DFT results

SeTe2 (R3m), -1% biaxial strain in the (0001) plane
functional: r²SCAN+D3(BJ)
E(ε) − E(0): 1.606 meV/atom
mean biaxial stress (tension positive): -0.822 GPa

AgO (P42/mmc)
functional: BLYP
formation energy from the elements: -0.2 eV atom⁻¹
experimental value: Ag2O2 (P21/c): formation enthalpy = -24.3 kJ/mol (single crystal, 298 K)

IrRhIn2 (Fm-3m)
functional: M06-SX
theoretical energy gap: 0.0 eV

O6SnSr2Ti (I4/m)
functional: r2SCAN
V/N: 13 Å³ per atom

AgAlSe2SiTe2 (C2)
functional: LDA
CBM effective mass: 0.51 m0

La2SrIn (P4/mmm)
functional: r2SCAN
theoretical density: 5.442 g/cc
avg. NN distance r_NN: 3.412 angstrom
a: 4.316 angstrom
unit cell dimension c: 7.867 angstrom
mean bond length between the La site and its 13 nearest neighbours: 3.815 angstrom

AgInSn (Ima2)
functional: vdW-DF-C09
V/N: 23 Å³ per atom

AlInN4Sc2 (Pm), +2% uniaxial strain along [010]
functional: PBEsol
V/N: 13 Å³ per atom

Ta3P5 (Cmcm)
functional: HISS+SOC
V/N: 18 Å³ per atom

BaFMnP (P4/nmm)
functional: r2SCAN
a: 4.253 angstrom
unit cell dimension c: 9.467 angstrom
theoretical density: 4.699 g/cc
avg. NN distance r_NN: 2.587 angstrom
experimental value: a = 4.179 Å (powder)

ZnGePAs (R3m), at 1 GPa
functional: LDA
lowest zone-centre optic mode frequency (negative when imaginary): 65.43 cm-1

Ti4GaGe (P-6m2)
functional: HSE06
remark: without LO-TO splitting
highest phonon wavenumber at q = 0 (without LO–TO splitting): 323 cm-1

CaMg3 (Fm-3m)
functional: LDA
formation energy from the elements: -0.1 eV atom⁻¹

Cd2HgTe4Zn (P-4m2)
functional: Stillinger-Weber (force field)
V/N: 32 Å³ per atom

Ag2HgS2Se2Si (Fmm2)
functional: WC
remark: without LO-TO splitting
highest phonon wavenumber at q = 0 (without LO–TO splitting): 466 cm-1

α-GeTe (R3m)
functional: PET-MAD-S 1.6 (machine-learned potential)
V/N: 28 Å³ per atom
experimental value: GeTe (Fm-3m): volume = 26.81 Å³/atom (diffraction)